Simulation summary

MgGeN2 (R3m, No. 160) was studied in DFT-PBEsol (remark: without LO-TO splitting), where its highest-frequency Γ mode without LO–TO splitting equals 820 cm-1. Ga2AlN3 (Imm2, No. 44) (+2% uniaxial strain along [010]) was studied in HSE06@PBE, where its computed smallest direct gap equals 3.692 eV. Measurements on Ga2AlN3 (alloy, P63mc) find a band gap of 4.09 eV (film, photoluminescence peak). MgSn3 (P63/mmc, No. 194) was studied in PET-OMAD-S (machine-learned potential), where its ΔHf equals -0.1 eV atom⁻¹. Within SevenNet-l3i5 (machine-learned potential), MnSi (F-43m, No. 216) is found to have a ΔHf of 0.8 eV atom⁻¹. In experiments on MnSi (P213), the formation enthalpy is -60.7 kJ/mol (298 K). Within DFT-PBE, anatase TiO2 (I41/amd) (-2% biaxial strain in the (001) plane) is found to have an energy relative to the unstrained structure of 7.237 meV atom⁻¹ and an average in-plane stress (σxx + σyy)/2 (tensile > 0) of -4.852 GPa. Ba2TaOsO6 (P4/mmm, No. 123) was studied in rSCAN, where its N(E) within ~0.2 eV of EF equals 0.181 states/eV per atom and its spin polarization around the Fermi energy equals -59.25 %. rock-salt ZnS was studied in PBE+SOC (remark: doubtful), where its N(E) within ~0.2 eV of EF equals 0.114 states/eV per atom. Within DFT-PBE, GeSi2O6 (C2) (+1.5% uniaxial strain along [001]) is found to have a distance from germanium to the furthest atom in its first coordination sphere of 1.756 Å and an average Poisson strain of -0.295 %. Within PET-MAD-S 1.6 (machine-learned potential), cubic GaAs is found to have a cell volume per atom of 23 Å^3/atom. Experiment gives it a volume of 22.59 Å³/atom (diffraction). B2NP (P3m1, No. 156) (+1% biaxial strain in the (11-20) plane) was studied in GW (G₀W₀@PBE), where its computed energy band gap equals 1.2 eV. Within DFT-PBEsol, HfZrO4 (P-4m2, No. 115) is found to have a computed smallest direct gap of 4.263 eV. Within DFT-r2SCAN, Ge3SnTi2O9 (P4/mmm, No. 123) (remark: doubtful: it includes the strain energy of another functional's geometry) is found to have a ΔHf of -1.8 eV atom⁻¹. Within DFT-PBE, Mn2AlB2 MAB phase (Cmmm) is found to have a cell parameter a of 2.892 Å, a unit-cell parameter b of 11.08 Å, a unit cell dimension c of 2.830 Å, a density of 5.806 g/cm³, a mean nearest-neighbour distance of 2.006 Å and a minimum first-shell distance around B of 1.744 Å. Experiment gives Mn2AlB2 (Cmmm) a = 2.92, b = 11.061, c = 2.896 Å (powder XRD, on the paper's own axes). Ag2KInF6 (Fm-3m, No. 225) was studied in DFT-PBEsol, where its electron effective mass m* equals 0.51 m_0. Within DFT-PBEsol, VNbO4 (Cmmm, No. 65) (+1.5% biaxial strain in the (001) plane, other dimensions held) is found to have a N(E) within ~0.2 eV of EF of 0.542 states/eV per atom, a spin polarization around the Fermi energy of 81.38 %, a maximum spin magnetic moment on a single atom of 1.505 Bohr magnetons, an energy relative to the unstrained structure of 6.948 meV atom⁻¹ and an average in-plane stress (σxx + σyy)/2 (tensile > 0) of 7.186 GPa. wurtzite CdS (P63mc) was studied in BLYP, where its Hill-averaged shear modulus GH equals 17.31 GPa, its isotropic Young's modulus in the Voigt–Reuss–Hill (VRH) scheme equals 46.18 GPa, its c11 equals 71.20 GPa, its c12 equals 37.14 GPa and its c13 equals 30.13 GPa. Experimentally, it has a shear modulus of 15 GPa (hexagonal, polycrystal, 293 K), a Young's modulus of 42 GPa (hexagonal, polycrystal, 293 K), a C11 of 84.2 GPa (hexagonal (6mm), single crystal), a C12 of 52.08 GPa (hexagonal, single crystal, 298 K) and a C13 of 46.2 GPa (hexagonal, single crystal). Within DFT-PBEsol, LiVCl4 (I41md) (remark: doubtful) is found to have a N(E) within ~0.4 eV of EF of 0.515 states/eV per atom and a spin polarization around the Fermi energy of 99.99 %. InGaO3 II was studied in PBE0@PBE, where its computed energy band gap equals 3.9 eV. In the lab, InGaO3 (β-Ga2O3 type, C2/m) shows a band gap of 3.3 eV (approximate). K2SeBr6 (Fm-3m, No. 225) (-2% uniaxial strain along [111]) was studied in GLLB-SC (remark: doubtful), where its harmonic mean of the directional hole effective masses equals 1.844 m_0. In2AlNAs2 (I-4m2) was studied in PET-MAD-S 1.6 (machine-learned potential), where its ΔHf equals -0.2 eV atom⁻¹. Within GW (G₀W₀@PBE), Y2HfGeO7 (Cm) is found to have a computed smallest direct gap of 6.217 eV. Within DFT-PBEsol, FePI (Pmn21, No. 31) (on the lattice of FeAsI) (remark: without LO-TO splitting) is found to have a highest-frequency Γ mode without LO–TO splitting of 357 cm-1. BaSrNi6 (P3m1, No. 156) was studied in DFT-PBE, where its maximum spin magnetic moment on a single atom equals 0.420 Bohr magnetons. ZnTe (F-43m) was studied in DFT (LDA), where its compression modulus equals 55 GPa. In experiments on it, the bulk modulus is 52 GPa (zincblende, powder, high-pressure XRD). AgAlSSe (R3m, No. 160) (-3% biaxial strain in the (0001) plane) was studied in PET-OMAD-S+D3(BJ) (machine-learned potential), where its lowest optical-branch frequency at the BZ center (negative for an imaginary mode) equals 38.70 cm-1. Within PBE0, LaYO3 (P-3m1, No. 164) (+3.38% shear strain between [11-20] and [1-100]) is found to have a computed energy band gap of 5.8 eV. WNb2 (Fmmm, No. 69) (on the lattice of WMo2) was studied in DFT-PBEsol, where its N(E) within ~0.2 eV of EF equals 0.752 states/eV per atom and its mean Fermi speed equals 6.687 10⁵ m/s. Within DFT-PBE, LiCaInF6 (P-31c, No. 163) is found to have a static k value of 7. A 2D sheet of Ga2SbPSe6 was studied in revPBE (remark: doubtful), where its electron affinity equals 4.3 eV. InGaAlAs3 (P3m1, No. 156) was studied in PET-MAD-S 1.6+D3(BJ) (machine-learned potential), where its cell volume per atom equals 24 Å^3/atom. Within DFT-PBEsol, TiSiO4 (P2) (+3% biaxial strain in the (100) plane) is found to have a distance from oxygen to the furthest atom in its first coordination sphere of 1.816 Å and an out-of-plane strain normal to (100) of -0.491 %. Within rigid-ion Morse (force field), Mg2Zn3O5 (Cm) (+3% shear strain between [010] and [001]) is found to have an energy relative to the unstrained structure of 0.992 meV atom⁻¹ and a tangential stress of 0.896 GPa.